Calculations on SrCaTiMnO6 [Pmmm, orthorhombic] with DFT (PBEsol) yield a density of 4.912 g/cc, an average nearest-neighbor distance of 2.043 Å, an a of 3.827 Å, a lattice parameter b of 5.364 Å, a c lattice constant of 5.376 Å and a mean interatomic distance between strontium and its 12 nearest neighbouring atoms of 2.702 Å.
With r2SCAN+D3(BJ)-ATM, we obtain for monoclinic copper germanium sulfide a volume of 18.0 Å3/atom.
With rSCAN, we obtain for a neutral vacant selenium site (Va_Se) in zinc blende cadmium selenide [F-43m, cubic] (32-site supercell, μ_Se at the Se-rich limit) (remark: doubtful: it includes the strain energy of another functional's geometry) a formation energy E_f of 3.25 eV.
With DFT (PBEsol), we obtain for the yttrium aluminum nitride YAl3N4 [C2/m, monoclinic] (remark: doubtful: it includes the strain energy of another functional's geometry) a ΔEf of -1.32 eV atom⁻¹.
With DFT (PBEsol), we obtain for a neutral vacant magnesium site (Va_Mg) in magnesium tin antimonide MgSnSb2 [R3m, rhombohedral] (cell size N_atoms = 28) an electronic DOS in a window of about ±0.4 eV centered on the Fermi energy of 0.348 states/eV per atom.
Calculations on a neutral calcium self-interstitial (Ca_i) in barium calcium gallium phosphide BaCaGa4P4 [P-3m1, trigonal] (vs. pure elements, 30 atoms/cell) with DFT (PBE) yield a formation energy E_f of 0.10 eV.
With r2SCAN meta-GGA, we obtain for Sn2Ge3Si7 [P3m1, trigonal] (remark: doubtful) an electronic DOS in a window of about ±0.4 eV centered on the Fermi energy of 0.071 states/eV per atom.
With DFT (PBE), we obtain for a neutral lanthanum self-interstitial (La_i) in lanthanum yttrium niobium oxide LaYNb2O8 [C2, monoclinic] (vs. pure elements, 24 atoms/cell) a formation energy E_f of 3.69 eV.
Calculations on a neutral vacant nitrogen site (Va_N) (next to 6 Zr) in titanium zirconium nitride TiZr2N3 [P-3m1, trigonal] (cell size N_atoms = 24) with DFT (PBE) yield an average displacement of first-nearest-neighbor atoms away from the defect site of 0.036 Å and a maximum host-atom displacement of 0.036 Å.
With PW91, we obtain for the (110) surface of zinc-blende SiGe [F-43m] (7.9 Å film, hydrogen-capped) a CBM depth below vacuum of 3.19 eV.
With r2SCAN meta-GGA, we obtain for LaIn6 [P4/nbm] an electronic DOS in a window of about ±0.4 eV centered on the Fermi energy of 0.235 states/eV per atom.
Calculations on a neutral vacant arsenic site (Va_As) (next to 1 Al and 3 Ga) in indium gallium aluminum arsenide InGaAlAs3 [P3m1, trigonal] (cell size N_atoms = 24) with DFT (PBEsol) yield an average displacement of first-nearest-neighbor atoms away from the defect site of -0.191 Å and a maximum host-atom displacement of 0.590 Å.
Calculations on Al2Ga3BN6 [P3m1] with DFT (PBEsol) yield a density of 4.948 g/cc, an average nearest-neighbor distance of 1.782 Å, an a of 6.102 Å, a c lattice constant of 7.450 Å, a mean interatomic distance between boron and its 4 nearest neighbouring atoms of 1.646 Å and a mean interatomic distance between gallium and its 4 nearest neighbouring atoms of 1.943 Å.
With PET-OMat-S (machine-learned potential), we obtain for boron replacing carbon (B_C) (site 1 of 2) in hafnium molybdenum carbide HfMoC [P31m, trigonal] (site fraction 1/9) a substitutional energy of 0.63 eV.
With vdW-DF-C09, we obtain for Cu substituting for Ni in NiB [Cmcm] (8.33% Cu) an electronic DOS in a window of about ±0.4 eV centered on the Fermi energy of 0.350 states/eV per atom.
In experiments on GeSe (Pnma), the electron affinity is 4.27 eV (ionisation energy less the band gap). With DFT-LDA, we obtain for a two-dimensional (2D) nanosheet of α-germanium selenide [Pnma, orthorhombic] (3-layer stack) a CBM depth below vacuum of 3.93 eV.
Calculations on a neutral F interstitial in InAlO3 [R3c] (40-atom cell) with DFT (PBE) yield a net μ_spin per cell of 1 μ_B and a maximum local spin moment of 0.150 μ_B.
Calculations on the (110) face of cadmium zinc telluride Cd2ZnTe3 [Cmc2_1, orthorhombic] (slab thickness = 13.2 Å) with DFT (PBEsol) yield a CBM depth below vacuum of 3.85 eV.
With r2SCAN meta-GGA, we obtain for the (001) face of SbTe2I [Pmma, orthorhombic] (slab thickness = 11.3 Å) (remark: doubtful: it includes the strain energy of another functional's geometry) a surface energy σ of 0.13 J/m2.
With PET-OMat-S (machine-learned potential), we obtain for a neutral Au vacancy in Pd3AuSn2 [P-3m1] (36-atom cell, from the pure elements) a formation energy E_f of 0.45 eV.
Calculations on the (110) surface of LiAg2Cd [Fm-3m] (6.9 Å film) with DFT (PBE) yield a work function φ of 3.96 eV.
Calculations on intermetallic Ru3Ti2Al [P-3m1, trigonal] with DFT-LDA (remark: doubtful: it includes the strain energy of another functional's geometry) yield a mixing energy relative to RuAl and RuTi in the Pm-3m structure of -60.90 meV/atom.
When Bi (phase not stated) is measured, the mean surface energy is 0.5 J/m² (513 K). With SevenNet-0 (machine-learned potential), we obtain for the (10-11) face of rhombohedral bismuth (slab thickness = 18.9 Å) a surface energy σ of 0.19 J/m2.
With PBEsol+D3, we obtain for antimony replacing germanium (Sb_Ge) in zinc metagermanate ilmenite (site fraction 1/8) (remark: doubtful: it includes the strain energy of another functional's geometry) a substitutional energy of 2.89 eV.